{"compound": "MoP", "space_group": "P3m1", "system": "substitutional As on the P site (As_{P}), substituted fraction x = 1/18", "method": "DFT-PBEsol", "a-axis lattice constant [Å]": 3.216, "c lattice constant [Å]": 3.183, "average distance from the impurity site to the 6 nearest atoms [Å]": 2.493, "atomic volume change ΔΩ/Ω0 [%]": 0.665}
{"compound": "CoNi2Si6", "space_group": "C2/m", "system": "neutral Co vacancy, 36-atom cell", "method": "DFT-PBEsol", "density of states within about 0.4 eV of the Fermi energy [states/eV per atom]": 0.264}
{"compound": "Mo3CrN4", "space_group": "P-3m1", "system": "substitutional vanadium on the Cr site, substituted fraction x = 1/4", "method": "DFT-PBE", "density of states within about 0.4 eV of the Fermi energy [states/eV per atom]": 0.490, "spin polarization ratio near the Fermi energy [%]": 1.64}
{"compound": "α-BeI2", "space_group": "Ibam", "measured": "volume = 34.29 Å³/atom (diffraction)", "method": "r²SCAN+D3(BJ)", "V/N [Å^3/atom]": 34.4}
{"compound": "Ge3Si3N8", "space_group": "R-3m", "system": "neutral Ge-on-Si antisite (4-fold site), 28-atom cell, from the pure elements", "method": "PET-OMat-S (machine-learned potential)", "formation energy E_f [eV]": 1.95}
{"compound": "MgSc2Ga2 (100)", "space_group": "P4/mbm", "system": "thickness t = 7.2 Å", "method": "DFT (LDA)", "E_vac − EF [eV]": 3.78}
{"compound": "HfGeSi4N8", "space_group": "Pm", "method": "MS2", "average electron effective mass [m_0]": 0.52}
{"compound": "ordered Ge0.5Si0.5O2 (001)", "space_group": "P2_1/c", "system": "thickness t = 7.0 Å", "method": "PBE0@PBE", "ionization energy [eV]": 8.91}
{"compound": "HfZrTi2O8", "space_group": "P2", "method": "DFT-PBEsol", "computed band gap [eV]": 2.80}
{"compound": "SiO2", "space_group": "C2", "system": "neutral missing Si atom (v_{Si}) (site 1 of 3), Si-rich limit, 24-atom supercell", "method": "DFT-PBEsol", "formation energy E_f [eV]": 15.84}
{"compound": "ScInN2", "space_group": "R-3m", "system": "Mg substituting for In, under -2% of biaxial strain in the (0001) plane ({111} on the underlying cubic axes), 1 in 7", "method": "r²SCAN+rVV10", "computed widest band gap in the vicinity of the Fermi level [eV]": 2.238, "computed gap between the highest occupied and lowest unoccupied levels [eV]": 0.000}
{"compound": "ZrPtS2Se2", "space_group": "Pm", "method": "rev-vdW-DF2", "incompressibility [GPa]": 37}
{"compound": "ordered In0.5Ga0.5N (110)", "space_group": "I-42d", "system": "thickness t = 5.1 Å", "method": "PBE0@PBE", "ionization energy [eV]": 6.44}
{"compound": "ScNbSe4", "space_group": "P2/m", "system": "sheet, 2 layers", "method": "PBE+D3(BJ)", "energy of cleavage [J/m2]": 0.57}
{"compound": "Sb3GaSe4Te2", "space_group": "Cm", "system": "2D slab, 2-layer-thick film", "method": "PBE+D3(BJ)", "mean nearest-neighbor separation [Å]": 2.752, "thickness t measured between outermost atomic centres [Å]": 16.82, "average layer spacing d_avg [Å]": 9.657}
{"compound": "Co2Cu2Al (110)", "space_group": "Imm2", "system": "thickness t = 8.3 Å", "method": "PET-OMat-S (machine-learned potential)", "surface energy [J/m2]": 1.54}